Q: What does BEEF-vdW give for CaSn2Te3 in P-3m1?
A: The mean atomic volume is 34.3 Å^3/atom.

Task: estimate the r2SCAN+D3(BJ) result for CH3F in P21/c.
Answer: calculated energy band gap 7.66 eV

Task: estimate the HSE06 result for Ag2CdSnSe3Te in Cm.
Answer: mean atomic volume 29.6 Å^3/atom

Q: What does PBEsol give for YHfNi2 in P4/mmm (keeping the YHfIr2 lattice)?
A: The density of states within about 0.2 eV of the Fermi energy is 0.726 states/eV per atom and the avg. Fermi velocity v_F is 3.902 10⁵ m/s.

Task: estimate the HSE06 result for Rb3RhH6 in Fm-3m (at 3 GPa).
Answer: calculated energy band gap 4.84 eV

Q: What does r2SCAN+D3(BJ) give for Zr3S2Se2Te2 in P3m1 (ordered P3m1 structure with 21% unlike-atom pairs) (remark: doubtful: a label or description may not fit the structure that was computed)?
A: The E − E(P3m1 order, 16% unlike pairs) is -47.15 meV per atom.

Task: estimate the r2SCAN+rVV10 result for MnNb2Se6 in C2/m (remark: not the ground state).
Answer: mean atomic volume 22.3 Å^3/atom

Task: estimate the PBEsol+DMFT result for CoOBr in Pmmn.
Answer: maximum long-time d-shell magnetic moment in the paramagnetic phase 0.689 Bohr magnetons and maximum instantaneous local moment of a d shell 1.370 Bohr magnetons

Q: What does BEEF-vdW give for ScAgLiAl in F-43m?
A: The density of states within about 0.2 eV of the Fermi energy is 0.189 states/eV per atom, the avg. Fermi velocity v_F is 3.102 10⁵ m/s, the Hill-averaged shear modulus G_H is 44.41 GPa, the VRH Young's modulus is 110.5 GPa, the stiffness matrix element C11 is 101.0 GPa and the stiffness matrix element C12 is 57.66 GPa.

Task: estimate the HSE06 result for In4Ga3P6Sb in R3m.
Answer: calculated smallest valence-to-conduction band gap at the same k-point 0.388 eV

Task: estimate the HSE06+D3 result for CH4N2Se in P21212.
Answer: calculated energy band gap 3.96 eV

Q: What does PET-OMat-S (machine-learned potential) give for KFeO3 in Pm-3m?
A: The Hill-averaged shear modulus G_H is 59.25 GPa, the VRH Young's modulus is 145.6 GPa, the stiffness matrix element C11 is 186.8 GPa, the stiffness matrix element C12 is 40.58 GPa, the stiffness matrix element C44 is 51.48 GPa and the Poisson's ratio (Voigt–Reuss–Hill average) is 0.228.

Q: What does r2SCAN give for FeIn3 in P42/mnm (on the lattice of RuIn3)?
A: The bulk elastic modulus is 47 GPa.

Task: estimate the PET-OMat-S+D3(BJ) (machine-learned potential) result for C6H15N3O7 in P21 (P = 1.5 GPa).
Answer: lowest zone-centre optic mode frequency (negative when imaginary) 57.60 1/cm

Q: What does rVV10 give for C4H7N3Te2 in P21/c (remark: without LO-TO splitting)?
A: The maximum zone-center phonon frequency (no LO-TO splitting) is 3277 1/cm.

Task: estimate the r2SCAN result for HfTi2PdNi3P4 in Pm (P = 2 GPa).
Answer: lattice parameter along the a axis 6.126 Å, b-axis lattice constant 3.609 Å, cell length c 6.963 Å, ρ_calc 7.342 g/cm3, mean nearest-neighbor separation 2.331 Å and shortest center-to-vertex distance in the Ni coordination polyhedron 2.218 Å

Q: What does LDA give for FeCo2Al3 in I4/mmm (ordered I4/mmm structure with 67% unlike-atom pairs)?
A: The mean atomic volume is 11.0 Å^3/atom.

Q: What does rVV10 give for NiTa2Cl12 in P-1?
A: The Hill-averaged shear modulus G_H is 15.26 GPa, the VRH Young's modulus is 37.86 GPa, the largest single-site spin moment (m_max) is 1.473 Bohr magnetons and the Poisson's ratio (Voigt–Reuss–Hill average) is 0.240.

Task: estimate the LDA result for NaCl-type SnTe.
Answer: mean atomic volume 30.9 Å^3/atom
Experiment gives SnTe (Fm-3m) a volume of 31.11 Å³/atom (diffraction).

Q: What does MACE-MPA-0 (machine-learned potential) give for CuGe2As3 in Cc?
A: The E_f is -0.03 eV atom⁻¹.

Task: estimate the v2-sregTM result for NbW2Mo4 in C2/m (uniaxial [001] strain of +1.6%).
Answer: density of states within about 0.2 eV of the Fermi energy 0.493 states/eV per atom

Task: estimate the GW (G₀W₀@r2SCAN) result for BaMg2Si2O7 in C2/c (uniaxial [100] strain of +2%).
Answer: calculated energy band gap 7.21 eV

Q: What does r2SCAN give for NbVPt6 in P4/mmm?
A: The E_f is -0.59 eV atom⁻¹.

Q: What does PBEsol give for PbGe7 in P-4m2?
A: The mean atomic volume is 24.9 Å^3/atom.